Computed values

r2SCAN meta-GGA predicts that orthorhombic CoRh2 [Immm, No. 71] has a ρ_calc of 11.08 g/cm3, a decomposition energy (negative if stable) of 80 meV atom⁻¹, a cohesive energy of 5.12 eV atom⁻¹ and a total DOS at the Fermi energy of 1.12 per eV per atom.
HSE06 hybrid DFT predicts that Mn2Si [C2/m] has a computed band-gap energy of 0.00 eV.
r2SCAN meta-GGA predicts that monoclinic gallium niobate [C2/m, No. 12] has an E_form of -2.57 eV atom⁻¹.
r2SCAN+rVV10 predicts that cubic TiSi2(BH4)4F8 [F-43m, No. 216] has a net magnetic moment μ of 0.00 μ_B/atom.
r2SCAN+rVV10 gives cubic Sr3IrO6 [Pa-3, No. 205] a ρ_calc of 6.08 g/cm3, a decomposition energy (negative if stable) of 101 meV atom⁻¹ and a cohesive energy of 5.31 eV atom⁻¹.
HSE06 hybrid DFT predicts that orthorhombic MgBeAl3BO8 [Pmn21, No. 31] has a computed band-gap energy of 8.24 eV.
r2SCAN meta-GGA gives tetragonal Zr2FeCo5B2 [P4/mbm, No. 127] a net magnetic moment μ of 0.71 μ_B/atom.
r2SCAN+rVV10 gives barite-type rubidium perchlorate an E_form of -0.78 eV atom⁻¹. In experiments on RbClO4 (Pnma), the formation enthalpy is -0.755 eV per atom (at 298 K).